DFT results

NaLi2Ce3S6 (C2/m, No. 12) was studied in PBEsol, where its mean distance from Na to its 6 nearest neighbours equals 2.837 Å and its mean distance from Li to its 6 nearest neighbours equals 2.783 Å.
cuprite Cu2O (ε_[111] = +2.25%, uniaxial) was studied in HSE12s, where its calculated band gap equals 2.25 eV. As measured, unstrained Cu2O (Pn-3m) has a band gap of 2.2 eV (0 K).
Within HSE06, ordered Sr2MgSb0.5As1.5 (Cm, No. 8) (remark: doubtful: it includes the strain energy of another functional's geometry) is found to have an energy of mixing from Sr2MgSb2 and Sr2MgAs2 in the Cmc21 structure of 4.025 meV/atom.
Within AM05, NiInBi (P63mc) is found to have a density of states within about 0.2 eV of the Fermi level of 0.563 states/eV per atom.
GaB2As2Sb (P3m1, No. 156) was studied in r2SCAN+rVV10, where its formation energy equals 0.05 eV per atom.
Ta2PdSi2 (Immm, No. 71) was studied in r2SCAN, where its density of states within about 0.2 eV of the Fermi level equals 0.261 states/eV per atom.
PdRuF6 (R-3, No. 148) (+0.5% (0001) biaxial strain) was studied in PBEsol, where its energy relative to the unstrained cell equals 0.099 meV/atom and its mean in-plane stress, positive in tension equals 0.206 GPa.
Within r2SCAN-L, Sr2HgO2Br2 (C2/m, No. 12) is found to have a calculated smallest direct gap of 3.583 eV.
rhombohedral V2O3 (ε_[0001] = +2.4%, uniaxial) was studied in PBEsol (remark: doubtful), where its volume equals 9.4 Å³ per atom. Measurements on unstrained V2O3 (R-3c) find a volume of 9.88 Å³/atom (diffraction).
Within LDA, TiVC (I-42d) is found to have a density of states within about 0.4 eV of the Fermi level of 0.552 states/eV per atom.
Within PBEsol, AgCuAl2S4 (I-42m, No. 121) is found to have a volume of 19.3 Å³ per atom.
Within Stillinger-Weber (force field), ordered Cd0.25Hg0.75S0.25Te0.75 (Amm2, No. 38) (-0.8% (001) biaxial strain) is found to have an energy relative to the unstrained cell of 0.675 meV/atom and a mean in-plane stress, positive in tension of -0.445 GPa.
InSnAs (F-43m) was studied in LDA (remark: doubtful; without LO-TO splitting), where its highest zone-center phonon frequency equals 93 cm⁻¹.
ordered Sn0.2Ge0.8Se0.8Te0.2 (R3m, No. 160) (-1.5% (0001) biaxial strain) was studied in r2SCAN (remark: without LO-TO splitting), where its highest zone-center phonon frequency equals 214 cm⁻¹.
Within sX-LDA, GaBNAs (Amm2, No. 38) is found to have a calculated smallest direct gap of 2.245 eV.
MgCdZn2S4 (I-42m) (+1.5% uniaxial strain along [110]) was studied in r2SCAN+D3(BJ), where its mean electronic relative permittivity equals 4.972 and its long-wavelength refractive index (mean over directions) equals 2.230.
Within PBEsol, VW2N3 (Cm, No. 8) (with the lattice vectors of TaW2N3) is found to have a density of states within about 0.2 eV of the Fermi level of 0.562 states/eV per atom, a Drude plasma energy (mean over directions) of 5.916 eV and a resistivity times mean free path, ρλ (mean over directions) of 7.094 10⁻¹⁶ Ω m².
Within r2SCAN-L, RuAl2 (P4/mmm, No. 123) is found to have a density of states within about 0.4 eV of the Fermi level of 0.395 states/eV per atom.
Within LDA, KIrF6 (R-3m) is found to have a largest spin moment on one atom of 1.152 μB.
Within r2SCAN, NbSbP2O10 (P4mm) (+0.8% biaxial strain in the (001) plane) is found to have a lattice constant a of 6.493 Å, a lattice constant c of 3.920 Å, a density of 4.388 g/cm³, a mean distance to the nearest neighbour of 1.628 Å, a shortest distance from Nb to its first shell of neighbours of 1.779 Å and a longest distance from Nb to its first shell of neighbours of 2.141 Å.
Within r2SCAN, PbS2 (Pnnm, No. 58) (remark: without LO-TO splitting) is found to have a highest zone-center phonon frequency of 492 cm⁻¹.
Within AM05, B2NP (P3m1, No. 156) is found to have a mean electron effective mass of 0.41 electron masses.
LaZn2Al2 (I4/mmm, No. 139) was studied in PBEsol, where its resistivity at 300 K equals 14.0 μΩ cm.
LaZr2Ni (P4/mmm) was studied in PET-OMat-S (machine-learned potential), where its elastic constant C44 equals 20.51 GPa, its Poisson's ratio (Hill average) equals 0.348, its longitudinal speed of sound in a polycrystal equals 3.632 km/s, its transverse speed of sound in a polycrystal equals 1.754 km/s and its elastic Debye temperature equals 209.3 K.
Within LC-ωPBE+SOC, TiSn3S6Se2 (R-3m, No. 166) is found to have a calculated smallest direct gap of 5.595 eV.
AgZn2InO4 (I-42m, No. 121) (ε_[110] = -1%, uniaxial) was studied in r2SCAN, where its lattice constant a equals 4.732 Å, its lattice constant c equals 9.809 Å, its density equals 6.313 g/cm³, its mean distance to the nearest neighbour equals 2.031 Å, its shortest distance from In to its first shell of neighbours equals 2.066 Å and its longest distance from In to its first shell of neighbours equals 2.068 Å.
Within PBEsol, Ce3GaN (Pm-3m) is found to have a volume of 21.6 Å³ per atom.
Ca3Li2Zn2P4 (P-3m1, No. 164) was studied in mBEEF (remark: doubtful: it includes the strain energy of another functional's geometry), where its formation energy equals -0.97 eV per atom.
Within SevenNet-0 (machine-learned potential), ordered In0.4Ga0.2Al0.4N (R3m, No. 160) (ε_[1-100] = -1%, uniaxial) is found to have a volume of 12.9 Å³ per atom.
Cr2Ir (Cmcm) (+3.38% shear strain between [100] and [010]) was studied in HSE06, where its lowest optical phonon at the zone centre (negative if imaginary) equals 88.12 cm⁻¹.
Hg2Zn3SSe4 (R3m) (+3.6% biaxial strain in the (11-20) plane) was studied in PET-OMAD-S (machine-learned potential), where its volume equals 25.2 Å³ per atom.
Cu3Si (Cmmm, No. 65) was studied in r2SCAN (remark: doubtful), where its lattice constant b equals 6.791 Å and its lattice constant c equals 2.706 Å.